According to r²SCAN, orthorhombic MgMoB4 in Immm, No. 71 has a modulus of rigidity (G) of 207 GPa, a Young's modulus of 481 GPa, a Poisson's ratio of 0.16, a calculated density of 5.13 g/cc, a bulk modulus −V(∂P/∂V) of 234 GPa and a universal anisotropy index (5G_V/G$_R$ + K$_V$/K$_R$ − 6) of 0.25. According to r2SCAN+rVV10, SrCuSb in P63/mmc has a modulus of rigidity (G) of 39.9 GPa, a Young's modulus of 96.6 GPa, a Poisson's ratio of 0.21, a calculated density of 5.89 g/cc, a bulk modulus −V(∂P/∂V) of 53.2 GPa and a universal anisotropy index (5G_V/G$_R$ + K$_V$/K$_R$ − 6) of 0.34. Experiment gives it a shear modulus of 35 GPa (polycrystal, 99% dense, 295 K, sing-around ultrasonics) and a Young's modulus of 85 GPa (polycrystal, 99% dense, 295 K, sing-around ultrasonics). At the r²SCAN level, Cr$_4$FeCuSe$_4$S$_4$ in F$\bar{4}$3m, no. 216 shows a modulus of rigidity (G) of 39.2 GPa, a Young's modulus of 101 GPa, a Poisson's ratio of 0.30, a calculated density of 4.83 g/cc, a bulk modulus −V(∂P/∂V) of 82.7 GPa and a universal anisotropy index (5G_V/G$_R$ + K$_V$/K$_R$ − 6) of 0.10. At the r²SCAN level, Ru$_3$Hf$_3$GeAs$_2$ in P$\bar{6}$2m, no. 189 shows a modulus of rigidity (G) of 93.2 GPa, a Young's modulus of 243 GPa, a Poisson's ratio of 0.31, a calculated density of 12.2 g/cc, a bulk modulus −V(∂P/∂V) of 210 GPa and a universal anisotropy index (5G_V/G$_R$ + K$_V$/K$_R$ − 6) of 0.05. According to r2SCAN+rVV10, Ag3Bi3TiSe8 in R-3m has a modulus of rigidity (G) of 22.1 GPa, a Young's modulus of 58.7 GPa, a Poisson's ratio of 0.33, a calculated density of 7.18 g/cc, a bulk modulus −V(∂P/∂V) of 56.8 GPa and a universal anisotropy index (5G_V/G$_R$ + K$_V$/K$_R$ − 6) of 0.91. According to r2SCAN+U, FeZnCa$_2$Si$_4$O$_{12}$ in C2, no. 5 has a modulus of rigidity (G) of 48.5 GPa, a Young's modulus of 128 GPa, a Poisson's ratio of 0.32, a calculated density of 3.75 g/cc, a bulk modulus −V(∂P/∂V) of 112 GPa and a universal anisotropy index (5G_V/G$_R$ + K$_V$/K$_R$ − 6) of 1.8. According to r²SCAN, BaPd2SbAs in I4/mmm has a modulus of rigidity (G) of 37.5 GPa, a Young's modulus of 96.9 GPa, a Poisson's ratio of 0.29, a calculated density of 7.88 g/cc, a bulk modulus −V(∂P/∂V) of 78.5 GPa and a universal anisotropy index (5G_V/G$_R$ + K$_V$/K$_R$ − 6) of 0.10. At the r²SCAN level, trigonal SrVTeO6 in P312, No. 149 shows a modulus of rigidity (G) of 44.5 GPa, a Young's modulus of 117 GPa, a Poisson's ratio of 0.31, a calculated density of 4.87 g/cc, a bulk modulus −V(∂P/∂V) of 92.4 GPa and a universal anisotropy index (5G_V/G$_R$ + K$_V$/K$_R$ − 6) of 1.7. At the r²SCAN level, RuAu2Zn5 in I4/mmm shows a modulus of rigidity (G) of 47.2 GPa, a Young's modulus of 127 GPa, a Poisson's ratio of 0.35, a calculated density of 11.7 g/cc, a bulk modulus −V(∂P/∂V) of 139 GPa and a universal anisotropy index (5G_V/G$_R$ + K$_V$/K$_R$ − 6) of 0.76. According to r²SCAN, Ga$_5$Sr$_5$Si in P$\bar{6}$m2, no. 187 has a modulus of rigidity (G) of 23.3 GPa, a Young's modulus of 58.8 GPa, a Poisson's ratio of 0.26, a calculated density of 4.63 g/cc, a bulk modulus −V(∂P/∂V) of 41.0 GPa and a universal anisotropy index (5G_V/G$_R$ + K$_V$/K$_R$ − 6) of 0.09. At the r²SCAN level, Cu$_3$Mg in P6$_3$/mmc, no. 194 shows a modulus of rigidity (G) of 37.8 GPa, a Young's modulus of 102 GPa, a Poisson's ratio of 0.34, a calculated density of 6.87 g/cc, a bulk modulus −V(∂P/∂V) of 108 GPa and a universal anisotropy index (5G_V/G$_R$ + K$_V$/K$_R$ − 6) of 0.52. According to r2SCAN+U, Rb2KFeF6 in Fm-3m has a modulus of rigidity (G) of 17.7 GPa, a Young's modulus of 46.6 GPa, a Poisson's ratio of 0.31, a calculated density of 3.61 g/cc, a bulk modulus −V(∂P/∂V) of 41.9 GPa and a universal anisotropy index (5G_V/G$_R$ + K$_V$/K$_R$ − 6) of 2.4. According to r²SCAN, AlGa$_2$Sc$_2$ in Fdd2, no. 43 has a modulus of rigidity (G) of 54.5 GPa, a Young's modulus of 135 GPa, a Poisson's ratio of 0.24, a calculated density of 4.58 g/cc, a bulk modulus −V(∂P/∂V) of 87.4 GPa and a universal anisotropy index (5G_V/G$_R$ + K$_V$/K$_R$ − 6) of 0.12. At the r²SCAN level, V2W2Mo3 in C2/m shows a modulus of rigidity (G) of 114 GPa, a Young's modulus of 299 GPa, a Poisson's ratio of 0.31, a calculated density of 12 g/cc, a bulk modulus −V(∂P/∂V) of 266 GPa and a universal anisotropy index (5G_V/G$_R$ + K$_V$/K$_R$ − 6) of 0.29. At the r²SCAN level, Ru$_7$Ba$_2$O$_{18}$ in P$\bar{1}$, no. 2 shows a modulus of rigidity (G) of 70.6 GPa, a Young's modulus of 180 GPa, a Poisson's ratio of 0.28, a calculated density of 6.46 g/cc, a bulk modulus −V(∂P/∂V) of 131 GPa and a universal anisotropy index (5G_V/G$_R$ + K$_V$/K$_R$ − 6) of 0.45. At the r²SCAN level, perovskite mercury titanate in R$\bar{3}$c, no. 167 shows a modulus of rigidity (G) of 87.4 GPa, a Young's modulus of 230 GPa, a Poisson's ratio of 0.31, a calculated density of 8.62 g/cc, a bulk modulus −V(∂P/∂V) of 203 GPa and a universal anisotropy index (5G_V/G$_R$ + K$_V$/K$_R$ − 6) of 0.11.